DFT results

At the DFT (r2SCAN) level, a sheet of HfTiSe2Te2 shows a density of electronic states g(E) within roughly 0.2 eV on either side of the Fermi level of 0.238 states/eV per atom.
At the DFT (PBEsol) level, D022 VAl3 (#139) (+3.6% (001) biaxial strain, out-of-plane dimension fixed) (remark: without LO-TO splitting) shows a highest phonon wavenumber at q = 0 (without LO–TO splitting) of 336 cm^-1.
According to DFT (PBEsol), Sr2SnTiO6 (I4/m) has a density of 5.825 g cm⁻³, a mean nearest-neighbour (NN) spacing of 2.089 angstrom, an a of 5.577 angstrom, a c lattice constant of 8.024 angstrom and a mean Sn-site bond distance (CN = 6) of 2.053 angstrom.
At the DFT (PBE) level, Na2FeCdAs2 (#115) (FM ordering) shows a density of electronic states g(E) within roughly 0.4 eV on either side of the Fermi level of 0.642 states/eV per atom, a spin polarization near the Fermi level of -64.13 % and a highest spin magnetic moment among all atomic sites of 2.861 Bohr magnetons.
According to DFT-LDA, MgZnTe2 (R-3m) (remark: doubtful) has a density of electronic states g(E) within roughly 0.2 eV on either side of the Fermi level of 0.262 states/eV per atom.
According to PET-OMAD-S (machine-learned potential), B2 AuCd ((110) biaxial strain, ε = -0.5%) has a V/N of 18.2 A^3/atom. Experimentally, unstrained AuCd (Pm-3m) has a volume of 18.30 Å³/atom (diffraction).
At the SevenNet-0 (machine-learned potential) level, ordered Hf0.5Ti0.5Sn0.5Si0.5O4 (#119) (at 16 GPa) shows a V/N of 10.9 A^3/atom.
According to DFT (PBEsol), GeTaCSn (#156) has a heat of formation of 0.54 eV/atom.
According to Tersoff (force field), Ge3Si (P-6m2) (-2% uniaxial strain along [0001]) has an elastic strain energy of 4.448 meV per atom and a uniaxial stress (tension positive) of -3.257 GPa.
At the DFT (r2SCAN) level, alpha-Sn (#227) shows a V/N of 35.4 A^3/atom. Measurements on Sn (Fd-3m) find a volume of 34.19 Å³/atom (diffraction).
According to DFT (PBEsol), ReRu9 (#187) has a V/N of 13.6 A^3/atom.
According to DFT (PBEsol), Rb2MoO4 (#227) has a density of 4.065 g cm⁻³, a mean nearest-neighbour (NN) spacing of 2.083 angstrom, an a of 10.26 angstrom and a mean Rb-site bond distance (CN = 6) of 2.846 angstrom. Experiment gives Rb2MoO4 (I, monoclinic, C2/m) a density of 3.877 g/cm³ (X-ray powder diffraction).
According to RPBE, YCo2Ge2 (#139) has a V/N of 16.3 A^3/atom.
According to DFT (PBE), a free-standing 2D crystal of GeS (ε_xx = +1.5%, other strain components zero, x ∥ shortest lattice vector) has a computed min. direct gap of 1.971 eV.
According to DFT-LDA, wurtzite BP (P63mc) has a CBM effective mass of 0.34 m_0. Experiment gives BP (zincblende, F-43m) an electron mass of 0.67 m_e (300 K).
According to DFT (PBEsol), Na2O (#225) ((110) biaxial strain, ε = +1.6%) has an ε_s of 7.7. In the lab, unstrained Na2O (Fm-3m) shows a static permittivity of 15 (at 450 MHz).
At the DFT (PBE) level, In2NAs (#156) ((0001) biaxial strain, ε = +0.75%) shows an out-of-plane strain ε_⊥ for the (0001) orientation of -0.528 %.
At the PBE+D3(BJ) level, HfVPtSe6 (#156) shows a density of 7.750 g cm⁻³, a mean nearest-neighbour (NN) spacing of 2.562 angstrom, an a of 3.642 angstrom, a c lattice constant of 16.75 angstrom and a mean V-site bond distance (CN = 6) of 2.538 angstrom.
At the GFN1-xTB (tight binding) level, InGa2Al3P6 (#6) shows a V/N of 22.4 A^3/atom.
At the DFT (PBEsol) level, Cd7S5Se2 (#160) shows a V/N of 25.7 A^3/atom.
At the DFT (PBE) level, TiBiAl2O6 (#146) shows a V/N of 10.6 A^3/atom.
At the DFT (PBE) level, La2CoHfO6 (Fm-3m) (on the lattice of La2CoTiO6) shows a mean nearest-neighbour (NN) spacing of 2.101 angstrom and a mean Hf-site bond distance (CN = 6) of 2.015 angstrom.
At the DFT (PBEsol) level, In5N2P3 (#8) ((11-20) biaxial strain, ε = -1%) shows a density of electronic states g(E) within roughly 0.2 eV on either side of the Fermi level of 0.090 states/eV per atom, an elastic strain energy of 1.893 meV per atom and an average of the two in-plane principal stresses (tension taken as positive) of -1.478 GPa.
According to DFT (PBE), Pt3Cd3SnSb (Pm) has an a of 6.681 angstrom, a unit-cell parameter b of 3.789 angstrom, a c lattice constant of 6.762 angstrom, a density of 11.30 g cm⁻³, a mean nearest-neighbour (NN) spacing of 2.727 angstrom and a cell angle beta (conventional cell) of 92.84 degrees.